Calculated properties

DFT-PBEsol gives A15 Mo3Sn a B_0 of 236 GPa. DFT-r2SCAN predicts that Pa2CuAu3 (space group Fmmm) has a B_0 of 134 GPa. DFT-r2SCAN gives Hf3N4 (hafnium(IV) nitride) (space group P21/m) a B_0 of 165 GPa. When Hf3N4 (cubic Th3P4 type, I-43d) is measured, the bulk modulus is 250 GPa (approximate, preliminary, pressure derivative fixed at 4). r2SCAN+rVV10 predicts that 2H-LiNbSe2 has a B_0 of 75 GPa. DFT-r2SCAN predicts that NaSr4SiS4 (space group I-4) has a B_0 of 43 GPa. r2SCAN+U+rVV10 predicts that NaTl23Cu7MoBr48 (space group P-1) has a B_0 of 27 GPa. r2SCAN+rVV10 predicts that CsRbBa3IrTa3O13 (space group Cmcm) has a B_0 of 121 GPa. r2SCAN+rVV10 predicts that BaDyCuSe3 (barium dysprosium copper selenide) (space group Cmcm) has a B_0 of 54 GPa. DFT-r2SCAN gives Heusler ScPd2In a B_0 of 133 GPa. DFT-r2SCAN gives Na4LiCu5O6F2 (space group P21/m) a B_0 of 49 GPa. DFT-r2SCAN gives BaRh5P3 (barium rhodium phosphide) (space group P4/nmm) a B_0 of 75 GPa. DFT-r2SCAN predicts that MgRe2Al intermetallic (space group P4mm) has a B_0 of 161 GPa. r2SCAN+U predicts that MgFe2O4 (magnesium ferrite) (space group R-3m) has a B_0 of 126 GPa. As measured, MgFe2O4 (alloy, Fd-3m) has a bulk modulus of 176.3 GPa (ultrasonics at 300 MPa). DFT-r2SCAN predicts that NaAgAu2Ti2O6 (space group Cmcm) has a B_0 of 125 GPa. r2SCAN+rVV10 predicts that Cu2S3 (space group C2) has a B_0 of 83 GPa. DFT-r2SCAN predicts that Sr3CuMgP2F3 (space group P-3m1) has a B_0 of 68 GPa.